Cd₆S₅Se (P3m1); Stillinger-Weber (force field) (remark: without LO-TO splitting); top optical phonon 379 cm⁻¹
intermetallic V₃Cr (P4/mmm); HSE06 hybrid DFT (remark: without LO-TO splitting); top optical phonon 320 cm⁻¹
Cs₃SO₄F (P4̄3m); r2SCAN meta-GGA (remark: without LO-TO splitting); top optical phonon 1082 cm⁻¹
intermetallic V₅Ni (Cmmm), in the unit cell of V₅Pt; r2SCAN meta-GGA (remark: without LO-TO splitting); top optical phonon 278 cm⁻¹
intermetallic AuCu₃Zn₄ (P4/mmm), strained +4.5% in shear between [100] and [001]; DFT (PBEsol) (remark: without LO-TO splitting); top optical phonon 225 cm⁻¹
intermetallic AgNi₂Ga (P4/mmm); PET-OMat-S (machine-learned potential) (remark: without LO-TO splitting); top optical phonon 242 cm⁻¹
CaAgSeCl (R3̄m), (0001) in-plane biaxial strain of +3%; MACE-MPA-0+D3(BJ) (machine-learned potential) (remark: without LO-TO splitting); top optical phonon 241 cm⁻¹
InPO4 (F-43m); HSE06 hybrid DFT (remark: without LO-TO splitting); top optical phonon 1153 cm⁻¹
Ag5Ge (C2/m); r2SCAN meta-GGA (remark: without LO-TO splitting); top optical phonon 156 cm⁻¹
Hf4Si3Ge (Pm), on the lattice of Pt4Si3Ge; DFT (PBEsol) (remark: without LO-TO splitting); top optical phonon 507 cm⁻¹
NOClF₄ (I4cm), external pressure of 4.5 GPa; r2SCAN+D3(BJ) (remark: without LO-TO splitting); top optical phonon 2299 cm⁻¹
silver thallium aluminum selenide AgTl₄AlSe₈ (P4̄2m); optB88-vdW (remark: without LO-TO splitting); top optical phonon 340 cm⁻¹
chalcopyrite AgGaSe2 (I-42d), +2.4% uniaxial strain along [110], other dimensions held; PET-OMAD-S+D3(BJ) (machine-learned potential) (remark: without LO-TO splitting); top optical phonon 239 cm⁻¹ [experimental value: unstrained AgGaSe2 (I-42d): highest zone-centre phonon 252 cm⁻¹ (by infrared spectroscopy)]
BaAl2SiSe6 (P1); r2SCAN meta-GGA (remark: without LO-TO splitting); top optical phonon 439 cm⁻¹
ordered PtSe₀.₅S₀.₅ (Fmmm), uniaxial [100] strain of -0.75%; rev-vdW-DF2 (remark: without LO-TO splitting); top optical phonon 385 cm⁻¹
tetra-auricupride (AuCu), uniaxial [001] strain of -2.4%; HSE12 (remark: without LO-TO splitting); top optical phonon 189 cm⁻¹
NbGeP (P4/nmm); r2SCAN meta-GGA (remark: without LO-TO splitting); top optical phonon 370 cm⁻¹
intermetallic TiNiCuAl (F4̄3m), (001) in-plane biaxial strain of +1%; EAM (force field) (remark: without LO-TO splitting); top optical phonon 261 cm⁻¹
cadmium oxide CdO (I4/m), uniaxial [100] strain of +2.4%; r2SCAN meta-GGA (remark: without LO-TO splitting); top optical phonon 553 cm⁻¹ [experimental value: unstrained CdO (rocksalt, Fm-3m): highest zone-centre phonon 262 cm⁻¹ (infrared measurements)]
W₂MoS₄Se₂ (P6̄m2); rVV10 (remark: without LO-TO splitting); top optical phonon 409 cm⁻¹
intermetallic FePd₂Cu (P4/mmm); optPBE-vdW (remark: without LO-TO splitting); top optical phonon 237 cm⁻¹
chalcopyrite CuGaSe2 (I-42d), -0.8% uniaxial strain along [100]; DFT (PBEsol) (remark: without LO-TO splitting); top optical phonon 245 cm⁻¹ [experimental value: unstrained CuGaSe2 (I-42d): highest zone-centre phonon 257 cm⁻¹ (polarised infrared reflectivity)]
Mo2CrS2Se4 (P3m1), -3% biaxial strain in the (0001) plane; r2SCAN+rVV10 (remark: not the ground state; doubtful; without LO-TO splitting); top optical phonon 497 cm⁻¹
lanthanum yttrium platinum germanide LaYPtGe (Amm2); PET-MAD-S 1.6 (machine-learned potential) (remark: without LO-TO splitting); top optical phonon 169 cm⁻¹